Computed values

Crystal & Space group & Case & Method & Remark & Atomic volume [Å^3/atom] & measured \\
\hline
trigonal Li2 Mn1 N2 & P$\bar{3}$m1 & - & PW91 & - & 8.7 & - \\
cubic KTO & - & started as P4/mbm & DFT (PBEsol) & - & 12.7 & volume = 12.69 Å³/atom (298 K, diffraction) \\
rhombohedral Hg2 I1 N1 & R3m & at 2 GPa & r2SCAN meta-GGA & - & 25.1 & - \\
Pt & Fm-3m & - & GFN1-xTB (tight binding) & - & 17.3 & volume = 15.08 Å³/atom (diffraction) \\
rhombohedral antimony triselenide & - & - & DFT-LDA & - & 25.5 & Sb2Se3 (Pnma): volume = 27.09 Å³/atom (diffraction) \\
tetragonal Bi1 La1 O6 Ti2 & P4/mmm & - & SevenNet-l3i5 (machine-learned potential) & - & 12.4 & - \\
monoclinic Ag2 Co1 Ni3 Sn2 & Pm & - & DFT (PBEsol) & - & 14.3 & - \\
orthorhombic As1 B1 In1 Sb1 & Pmm2 & - & DFT (PBE) & - & 23.8 & - \\
Mg3ZnO4 & P4/mmm & at 20 GPa & DFT-LDA & - & 8.4 & - \\
tetragonal Ca1 Hg1 Sn2 & P4/mmm & - & PET-OMat-S (machine-learned potential) & - & 26.4 & - \\
orthorhombic Hg5 S3 Se1 Te1 & Imm2 & - & Stillinger-Weber (force field) & - & 27.2 & - \\
BaSrZr2O6 & P4/mmm & P4/mmm order with 33% unlike pairs & CHGNet 0.3.0+D3(BJ) (machine-learned potential) & doubtful: the cells may differ in a second way, such as a distortion that only some of them made, so their differences needn't come from the stated change & 14.8 & - \\